Simulation summary

HSE run on Na3Sr2WO6 in C2/m finished: computed least direct gap = 1.86 eV
r2SCAN+rVV10 run on Ga2SnI6 in R3 finished: computed least direct gap = 2.23 eV, computed band gap with spin-orbit coupling = 1.99 eV
GW (G0W0@r2SCAN) run on ZrSiO4 in I41/amd finished: computed least direct gap = 7.59 eV, quasiparticle weight at valence top = 0.78, quasiparticle weight at conduction bottom = 0.81, computed band gap with spin-orbit coupling = 7.30 eV, computed least direct gap with spin-orbit coupling = 7.59 eV; vs measured: band gap = 7.1 eV (estimate from synchrotron-excited luminescence spectra)
HSE run on Cs2MgTe2 in Ibam finished: computed least direct gap = 3.38 eV, computed band gap with spin-orbit coupling = 3.08 eV, computed least direct gap with spin-orbit coupling = 3.18 eV